Computed values

Compound & Symmetry & Case & Functional & Remark & Result & experimental value \\
\hline
WRuNi$_2$ & P4/mmm, #123 & - & HISS & doubtful & mean carrier speed at the Fermi energy 3.397 10⁵ m/s & - \\
VTi$_2$SiC$_4$ & P3m1, #156 & uniaxial strain ∥ [11$\bar{2}$0]: -0.5% & DFT (PBEsol) & - & DOS within ~0.2 eV of E$_F$ 0.351 states/eV per atom; strain energy 0.211 meV per atom; uniaxial stress (tension positive) -1.138 GPa & - \\
Cu$_2$IrAg & P4/mmm, #123 & - & HSE03 & - & DOS within ~0.2 eV of E$_F$ 0.471 states/eV per atom & - \\
InS (indium(II) sulfide) & R$\bar{3}$m, #166 & +4.5% shear deformation between [11$\bar{2}$0] and [0001] & r2SCANh & - & computed direct gap E$_g$,dir 1.793 eV & unstrained InS (orthorhombic, Pnnm): smallest direct gap = 2.58 eV (single crystal, 10 K, optical absorption) \\
KLiZnTe$_2$ & P3m1, #156 & - & SevenNet-l3i5 (machine-learned potential) & without LO-TO splitting & highest-frequency Γ mode without LO–TO splitting 304 cm⁻¹ & - \\
HfZr$_2$Rh$_6$Ga$_3$ & Immm, #71 & pressure: 5 GPa & HSE06 hybrid DFT & - & average volume per atom 15 A^3/atom & - \\
NaMg$_2$AlSe$_4$ & I$\bar{4}$2m, #121 & - & r2SCAN meta-GGA & - & ρ 3.275 g/cm^3; average nearest-neighbor distance 2.490 angstrom; cell parameter a 6.245 angstrom; lattice parameter c 10.78 angstrom; average of the 4 shortest interatomic distances from the Se site 2.594 angstrom & - \\
LaIr$_3$Rh$_2$ & P6/mmm, #191 & - & optB88-vdW & - & DOS within ~0.2 eV of E$_F$ 1.265 states/eV per atom & - \\
Pt$_3$Au$_2$Cu & P$\bar{3}$m1, #164 & - & DFT (PBEsol) & - & DOS within ~0.2 eV of E$_F$ 0.553 states/eV per atom & - \\
Ca$_2$AuSb & P4/mmm, #123 & - & PET-OMat-S (machine-learned potential) & - & average volume per atom 27 A^3/atom & - \\
Cu$_2$MnSiSe$_4$ & I$\bar{4}$2m, #121 & - & r2SCAN meta-GGA & - & lowest zone-center optical phonon frequency (negative if imaginary) 56.50 cm⁻¹ & - \\
BaGa$_2$O$_4$ (barium gallate) & P2$_1$, #4 & - & HSE06 hybrid DFT & - & computed direct gap E$_g$,dir 4.955 eV; hole effective mass m$_h$* harmonically averaged over directions 1.516 m_0; Voigt–Reuss–Hill shear modulus 36.44 GPa; VRH Young's modulus 94.49 GPa; Poisson's ratio (Hill) 0.297; longitudinal sound velocity v$_l$ (polycrystalline) 4.974 km s⁻¹ & - \\
LuSeO$_3$F & P2$_1$/m, #11 & - & LC-ωPBE & - & highest zone-center phonon frequency of the computed cell 939.6 cm⁻¹ & - \\
Mg$_5$CdZn$_4$Sn$_2$ & I4/mmm, #139 & under biaxial strain of +1.6% in the (001) plane & DFT (PBEsol) & without LO-TO splitting & highest-frequency Γ mode without LO–TO splitting 233 cm⁻¹ & - \\
MgAg$_2$GeS$_4$ & P$\bar{4}$2m, #111 & in the MgAg$_2$SnS$_4$ lattice & HSE06 hybrid DFT & - & computed band gap 1.7 eV & - \\
Mg$_2$CuSi$_2$ & P4/mbm, #127 & - & r2SCAN+SOC & - & computed band gap 0.0 eV & - \\